Simulation summary

According to DD-RSH-CAM, Ba₄CuO₆Zn in #12 has a magnetization M of 0.08 μ_B/atom.

According to GGA-PBEsol, D019 Co₃W (-3% uniaxial strain along [0001], other dimensions held) has a magnetization M of 0.10 μ_B/atom.

According to r²SCAN+D3(BJ), Pt₆TaV in #65 (+1.6% biaxial strain in the (001) plane) has a magnetization M of 0.16 μ_B/atom.

According to HSE, Co₄HfIr in #216 has a magnetization M of 1.30 μ_B/atom.

At the HSE level, chromium monogermanide in #198 shows a magnetization M of 1.73 μ_B/atom.

According to r²SCAN, AlCuMoNi in #216 has a magnetization M of 0.39 μ_B/atom.

At the PBEsol+U+SOC level, Bi₂EuIO₄ in #123 shows a magnetization M of 0.74 μ_B/atom.

At the SOGGA level, AuCrO₂ in #63 shows a magnetization M of 0.00 μ_B/atom.

According to HSE, CN₃Ta₂Ti₂ in #156 (on the lattice of Ta2W2CN3) has a magnetization M of 0.16 μ_B/atom.

According to BEEF-vdW, CrHfN₃Nb in #44 has a magnetization M of 0.36 μ_B/atom.

According to r²SCAN+SOC, antiperovskite tetracobalt nitride (+2.4% biaxial strain in the (001) plane) has a magnetization M of 1.36 μ_B/atom.

At the MS0 level, In₂NiSc₃ in #123 shows a magnetization M of 0.03 μ_B/atom.

According to r²SCAN+D3(BJ), Cu₂GeO₆Sn in #25 (remark: not the ground state) has a magnetization M of 0.20 μ_B/atom.

At the DFT-LDA level, Cl₆CsMnSc in #149 shows a magnetization M of 0.56 μ_B/atom.

When Fe0.25Pt0.75 (alloy, Fm-3m) is measured, the saturation moment per atom is 0.94 μB (4.2 K, magnetization). At the GGA-PBEsol level, L12 FePt₃ in #221 (remark: not the ground state) shows a magnetization M of 1.07 μ_B/atom.

At the r²SCAN level, CuInNi in #216 (on the lattice of NiAuIn) shows a magnetization M of 0.00 μ_B/atom.